Simulation summary

Ac3AlO6 (Cmc21) | hybrid DFT (HSE06) | calculated E_g (direct) 5.15 eV | calculated band gap with SOC 5.05 eV
Li2Mg10N3F13 (I4/mmm) | hybrid DFT (HSE06) | calculated E_g (direct) 4.58 eV
CaGe₂O₅ (Pbca) | hybrid DFT (HSE06) | calculated E_g (direct) 5.14 eV
layered perovskite RbLaTa₂O₇ | r²SCANh | calculated E_g (direct) 3.86 eV | calculated band gap with SOC 3.69 eV | volumetric mass density 6.90 g cm⁻³ | energy relative to competing phases 13 meV per atom; vs expt.: band gap 3.88 eV (powder, diffuse reflectance)
Se₂O₅ (P2₁/c) | hybrid DFT (HSE06) | calculated E_g (direct) 4.68 eV | calculated band gap with SOC 4.67 eV
TaMoO₄ (tantalum molybdenum oxide) (P-42₁m) | hybrid DFT (HSE06) | calculated E_g (direct) 2.21 eV | volumetric mass density 7.99 g cm⁻³
Sc₂CS (P6₃/mmc) | hybrid DFT (HSE06) | calculated E_g (direct) 1.30 eV
ZnSiN₂ (Pmc2₁) | hybrid DFT (HSE06) | calculated E_g (direct) 4.23 eV | volumetric mass density 4.91 g cm⁻³ | energy relative to competing phases 55 meV per atom
ordered Hg₀.₅Cd₀.₅In₂Se₄ (F-43m) | hybrid DFT (HSE06) | calculated E_g (direct) 0.87 eV | calculated band gap with SOC 0.61 eV
Ba2In2O5 (Pbam) | hybrid DFT (HSE06) | calculated E_g (direct) 2.63 eV; vs expt.: Ba2In2O5 (Ima2): optical gap 2.94 eV (at an unstated temperature, by diffuse reflectance spectroscopy, on a polycrystal)
Cs3Al2SbTe3 (C2) | HSE06+D3 | calculated E_g (direct) 2.14 eV | calculated band gap with SOC 2.09 eV | volumetric mass density 4.52 g cm⁻³ | energy relative to competing phases 79 meV per atom
ZnBeSe2 (I-42d) | hybrid DFT (HSE06) | calculated E_g (direct) 3.58 eV | calculated band gap with SOC 3.44 eV
Nb₃O₇F (Cmmm) | hybrid DFT (HSE06) | calculated E_g (direct) 3.72 eV | calculated band gap with SOC 2.98 eV
AgF₂ (silver fluoride) (R-3m) | hybrid DFT (HSE06) | calculated E_g (direct) 1.18 eV; vs expt.: AgF2 (alpha-AgF2, Pbca): band gap 2.2 eV (ceramic, spectroscopic ellipsometry)
Cs2DyLuSe2S2 (Pm) | hybrid DFT (HSE06) (remark: 4f levels left out) | calculated E_g (direct) 2.65 eV | calculated band gap with SOC 2.52 eV
α-NaVO₃ | hybrid DFT (HSE06) | calculated E_g (direct) 4.90 eV; vs expt.: band gap 3.1 eV (powder, 295 K, diffuse reflectance)